Computed values

ZrSi2O6 (P-31m, no. 162)
functional: evGW0@PBEsol
calculated minimum direct energy gap: 6.532 eV

Be2PbZnTe4 (P3m1, no. 156), on the lattice of Be2HgZnTe4
functional: DFT-HSE06
calculated minimum direct energy gap: 1.612 eV

Sn2ZrF8 (C2/m, no. 12), +2.4% biaxial strain in the (001) plane, other dimensions held
functional: rVV10
calculated minimum direct energy gap: 4.061 eV

Ca2V2O7 (P-1, no. 2), +3% uniaxial strain along [010], other dimensions held
functional: DFT-HSE06
calculated minimum direct energy gap: 4.537 eV
expt.: unstrained Ca2V2O7 (P-1): band gap 2.67 eV (powder, UV-visible absorption edge)

RbPbTlBr6 (P312, no. 149), +1.5% biaxial strain in the (11-20) plane, other dimensions held
functional: GW (G0W0@r2SCAN)
calculated minimum direct energy gap: 3.707 eV

MgHg2Pb2S5 (Imm2, no. 44)
functional: DFT-HSE06
calculated minimum direct energy gap: 1.535 eV

Na2InAlSe4 (I-4, no. 82), on the lattice of Ag2InAlSe4
functional: TASK
calculated minimum direct energy gap: 3.983 eV

SO3 (P2_1/c, no. 14), +3% biaxial strain in the (010) plane, other dimensions held
functional: GW (G0W0@HSE06)
calculated minimum direct energy gap: 9.849 eV

SnSi2 (I4_1/amd, no. 141)
functional: MN15-L
calculated minimum direct energy gap: 0.423 eV

RbKO (P4_2/mmc, no. 131)
functional: WC
calculated minimum direct energy gap: 1.600 eV

Ba2MgS2Br2 (I4/mmm), -2% biaxial strain in the (100) plane
functional: r2SCANh
calculated minimum direct energy gap: 3.839 eV

K2SnHfSe4 (P2/m), +2.25% shear strain between [100] and [010]
functional: DFT-r2SCAN
calculated minimum direct energy gap: 0.357 eV

InGa2Al3As6 (P3m1), +4.5% biaxial strain in the (0001) plane, other dimensions held
functional: DFT-HSE06
calculated minimum direct energy gap: 0.920 eV
energy difference ΔE with respect to the unstrained lattice: 47.65 meV/atom
⟨σ_∥⟩ (tension positive): 6.436 GPa

CaAgSeBr (R-3m, no. 166)
functional: DD-PBE0
calculated minimum direct energy gap: 3.045 eV

CsMg4P3 (P4/mmm, no. 123), on the lattice of CsMg4As3
functional: DFT-HSE06
calculated minimum direct energy gap: 2.281 eV

SrIn2S2Se2 (Cccm, no. 66)
functional: HSE12
calculated minimum direct energy gap: 3.255 eV